How well do first-principles methods describe C2H12Cl4N6Zn (P-1)?

### Volume
| source | value | notes |
|---|---|---|
| r2SCAN+rVV10 | 11.62 Å³/atom | calculated |
| experiment | 12.65 Å³/atom | 295 K, diffraction |